Computed values

FeMnNiPt in Pmm2, no. 25 | GGA-PBE (remark: doubtful) | calculated band gap: 0.0 eV
ordered SrZr0.5Hf0.5O3 in Fm-3m, no. 225 | r2SCAN meta-GGA | lattice constant a: 8.256 Å | density: 6.385 g/cm³ | mean distance to the nearest neighbour: 2.228 Å
FeS, sheet, uniaxial strain ε_yy = -1.5%, y in-plane and ⊥ shortest lattice vector | optB88-vdW | density of states within about 0.2 eV of the Fermi level: 0.550 states/eV per atom | energy relative to the unstrained cell: 0.633 meV/atom | uniaxial stress, positive in tension: -0.493 N/m
AsCd2I in R3m, no. 160 | PBE+D3(BJ) (remark: doubtful) | shear modulus (Hill average): 6.18 GPa | Young's modulus (Hill average): 17.19 GPa | elastic constant C11: 54.91 GPa | elastic constant C12: 39.01 GPa | elastic constant C13: 9.80 GPa | elastic constant C33: 33.06 GPa
Mo3NbSe8 in Pmm2, no. 25, -1.5% axial strain in the [001] direction | PBE+D3(BJ) | calculated band gap: 0.0 eV
TiMo2 in Fmmm, +2% uniaxial strain along [010] | GGA-PBE | lattice constant a: 3.139 Å | lattice constant b: 4.661 Å | lattice constant c: 13.16 Å | density: 8.269 g/cm³ | mean distance to the nearest neighbour: 2.675 Å | shortest distance from Ti to its first shell of neighbours: 2.720 Å
FeLa2NiO6 in P21/c, no. 14 | PBE+U | calculated gap between filled and empty bands at the mesh's k-points, which can be wider than the band gap (0 if under 0.1 eV): 0.00 eV
NbRe3 in Cmmm, no. 65 | WC | volume: 15 Å³ per atom
AlFe in Pm-3m, no. 221 | GGA-PBEsol | density of states within about 0.2 eV of the Fermi level: 1.070 states/eV per atom | mean Fermi velocity: 3.212 10⁵ m/s | spin polarisation near the Fermi level: -72.92 % | largest spin moment on one atom: 0.707 μB | Drude plasma energy (mean over directions): 5.915 eV | resistivity times mean free path, ρλ (mean over directions): 5.951 10⁻¹⁶ Ω m² [observed: ordered moment = 0 μB (for Fe)]
ordered Mg0.5Cd0.5GeP2 in I-4, no. 82, (001) in-plane biaxial strain of -1.2% | revTPSS | calculated band gap: 1.6 eV
CrLi2O4 in Cmcm, no. 63 | MACE-MPA-0 (machine-learned potential) | volume: 11 Å³ per atom [observed: CrLi2O4 (R-3): volume = 12.68 Å³/atom (diffraction)]
SnZn5 in R32, no. 155, at 15 GPa | DFT-LDA | volume: 14 Å³ per atom
Al2BiO6Sc in R3, no. 146, +1.6% axial strain in the [1-100] direction | GGA-PBE | mean transverse strain: -0.444 %
HfZrCl8 in P2, +2.25% shear strain between [100] and [010] | DFT-LDA | calculated smallest direct gap: 3.406 eV
BaBr2F2Mg in Cm, no. 8 | r2SCAN meta-GGA | mean distance from the Br site to its first shell of neighbours: 2.647 Å
AuPd9In2 in Cmmm, at 6 GPa | SevenNet-0 (machine-learned potential) | volume: 16 Å³ per atom